Formula & Symmetry & System & Method & Result & experiment \\
\hline
Ag3Dy3Si2Ge & #189 & - & GGA-PBEsol & lattice constant a 6.970 Å; lattice constant c 4.207 Å; density 8.818 g/cm³; mean distance to the nearest neighbour 2.756 Å & - \\
Zn6MgSe5Te2 & #160 & - & r²SCAN & lattice constant a 4.122 Å; lattice constant c 71.14 Å; density 5.075 g/cm³; mean distance to the nearest neighbour 2.499 Å & - \\
Hf4AlC3 & P63/mmc & +0.5% biaxial strain in the (11-20) plane & r²SCAN & lattice constant a 3.292 Å; lattice constant c 25.02 Å; density 11.03 g/cm³; mean distance to the nearest neighbour 2.350 Å; shortest distance from C to its first shell of neighbours 2.224 Å; longest distance from C to its first shell of neighbours 2.389 Å & - \\
Sc2Mn2CSi2 & C2/m & no spin & r²SCAN & lattice constant a 10.19 Å; lattice constant b 3.680 Å; lattice constant c 6.496 Å; density 4.577 g/cm³; mean distance to the nearest neighbour 2.109 Å & - \\
RuCu3Al8 intermetallic & #21 & biaxially strained by +1.2% in the (010) plane & r²SCAN & lattice constant a 4.960 Å; lattice constant b 8.332 Å; lattice constant c 8.645 Å; density 4.718 g/cm³; mean distance to the nearest neighbour 2.525 Å; shortest distance from Cu to its first shell of neighbours 2.480 Å & - \\
Ti3Re8Al intermetallic & #156 & biaxially strained by +1.5% in the (0001) plane & r²SCAN & lattice constant a 5.225 Å; lattice constant c 8.255 Å; density 14.12 g/cm³; mean distance to the nearest neighbour 2.667 Å; shortest distance from Al to its first shell of neighbours 2.969 Å; longest distance from Al to its first shell of neighbours 3.186 Å & - \\
ordered ZnS0.5Se0.5 & #160 & under 4.5 GPa pressure & r²SCAN & lattice constant a 3.834 Å; lattice constant c 18.82 Å; density 5.027 g/cm³; mean distance to the nearest neighbour 2.319 Å; shortest distance from Zn to its first shell of neighbours 2.287 Å; longest distance from Zn to its first shell of neighbours 2.408 Å & - \\
C10H8BCl2N2 & #2 & - & HSE06+D3 & lattice constant a 6.992 Å; lattice constant b 8.684 Å; lattice constant c 9.330 Å; density 1.538 g/cm³; mean distance to the nearest neighbour 1.218 Å; shortest distance from N to its first shell of neighbours 1.348 Å & a = 6.899, b = 8.749, c = 9.278 Å (100 K, X-ray diffraction, on the paper's own axes) \\
Ir2CuAl4 intermetallic & #166 & biaxially strained by +1.5% in the (0001) plane & r²SCAN & lattice constant a 4.275 Å; lattice constant c 19.77 Å; density 8.850 g/cm³; mean distance to the nearest neighbour 2.508 Å; shortest distance from Ir to its first shell of neighbours 2.493 Å; longest distance from Ir to its first shell of neighbours 2.901 Å & - \\
GePb8C3 & #156 & - & r²SCAN+rVV10 & lattice constant a 3.621 Å; lattice constant c 27.52 Å; density 9.382 g/cm³; mean distance to the nearest neighbour 2.444 Å; shortest distance from C to its first shell of neighbours 1.848 Å; longest distance from C to its first shell of neighbours 2.287 Å & - \\
ordered Ta0.25Nb0.75CoP & #6 & under 6 GPa pressure & r²SCAN & lattice constant a 6.054 Å; lattice constant b 3.549 Å; lattice constant c 6.856 Å; density 9.235 g/cm³; mean distance to the nearest neighbour 2.321 Å; shortest distance from Ta to its first shell of neighbours 2.536 Å & - \\
C4H20Cl6Ir2O6 & P-1 & at 2 GPa & HSE06+D3 & lattice constant a 6.897 Å; lattice constant b 7.298 Å; lattice constant c 8.206 Å; density 3.285 g/cm³; mean distance to the nearest neighbour 1.277 Å; shortest distance from Ir to its first shell of neighbours 2.042 Å & C4H20Cl6Ir2O6 (P-1): a = 7.144, b = 7.488, c = 8.636 Å (single crystal, 100 K, single-crystal X-ray diffraction, on the paper's own axes) \\
Kr & #229 & under 2 GPa pressure & HSE06+D3 & lattice constant a 4.261 Å; density 3.598 g/cm³; mean distance to the nearest neighbour 3.690 Å & Kr (solid, Fm-3m) at ambient pressure: density = 3.092 g/cm³ (0 K) \\
PtV2S6 (platinum vanadium sulfide) & #12 & [010] axis strained uniaxially by +2% & r²SCAN+D3(BJ) & lattice constant a 11.66 Å; lattice constant b 3.129 Å; lattice constant c 9.586 Å; density 5.133 g/cm³; mean distance to the nearest neighbour 2.344 Å; shortest distance from V to its first shell of neighbours 2.368 Å & - \\
In2S2Te & #160 & [0001] axis strained uniaxially by -0.75% & r²SCAN+D3(BJ) & lattice constant a 3.918 Å; lattice constant c 28.28 Å; density 5.582 g/cm³; mean distance to the nearest neighbour 2.712 Å; shortest distance from Te to its first shell of neighbours 2.822 Å; longest distance from Te to its first shell of neighbours 2.822 Å & - \\
La3Cu3Sb4 (lanthanum copper antimonide) & #220 & - & r²SCAN & lattice constant a 9.887 Å; density 7.521 g/cm³; mean distance to the nearest neighbour 2.827 Å; shortest distance from Cu to its first shell of neighbours 2.741 Å; longest distance from Cu to its first shell of neighbours 3.027 Å & a = 9.83 Å \\
Cs2AgAuCl6 & I4/mmm & +2.4% uniaxial strain along [001] & GGA-PBEsol & lattice constant a 7.176 Å; lattice constant c 11.25 Å; density 4.492 g/cm³; mean distance to the nearest neighbour 2.599 Å; shortest distance from Cl to its first shell of neighbours 2.327 Å; longest distance from Cl to its first shell of neighbours 2.374 Å & unstrained Cs2AgAuCl6 (tetragonal perovskite superlattice, I4/mmm): a = 7.38, c = 11.01 Å \\
Mg2Ni3Si (magnesium nickel silicide) & #166 & - & r²SCAN & lattice constant a 4.947 Å; lattice constant c 10.97 Å; density 5.418 g/cm³; mean distance to the nearest neighbour 2.443 Å & a = 5.004, c = 11.089 Å \\
kotulskite (PdTe) & P63/mmc & - & r²SCAN & lattice constant a 4.184 Å; lattice constant c 5.740 Å; density 8.930 g/cm³; mean distance to the nearest neighbour 2.810 Å; shortest distance from Pd to its first shell of neighbours 2.810 Å; longest distance from Pd to its first shell of neighbours 2.870 Å & a = 4.153, c = 5.673 Å (hexagonal NiAs-type, 300 K, powder XRD), density = 9.18 g/cm³ (kotulskite, nickeline type) \\
8H-ZnS & - & initially P63mc & HSE & lattice constant a 3.833 Å; lattice constant c 25.06 Å; density 4.058 g/cm³; mean distance to the nearest neighbour 2.348 Å; shortest distance from Zn to another atom 2.347 Å & a = 3.82, c = 24.96 Å (8H); ZnS (α, hexagonal, P63mc): density = 3.98 g/cm³ \\
ordered PbS0.25Se0.5Te0.25 & #123 & - & GGA-PBEsol & lattice constant a 4.351 Å; lattice constant c 12.29 Å; density 8.184 g/cm³; mean distance to the nearest neighbour 3.001 Å & - \\
Y2MgSiO6 & #148 & - & r²SCAN & lattice constant a 5.304 Å; lattice constant c 12.61 Å; density 5.287 g/cm³; mean distance to the nearest neighbour 1.902 Å & - \\
Ba3CaRu2O9 (barium calcium ruthenium oxide) & #164 & - & r²SCAN & lattice constant a 5.794 Å; lattice constant c 7.130 Å; density 6.394 g/cm³; mean distance to the nearest neighbour 2.147 Å & - \\
IrPTe & #14 & - & r²SCAN & lattice constant a 6.305 Å; lattice constant b 6.064 Å; lattice constant c 6.249 Å; density 10.05 g/cm³; mean distance to the nearest neighbour 2.428 Å; β of the conventional cell 103.9 ° & - \\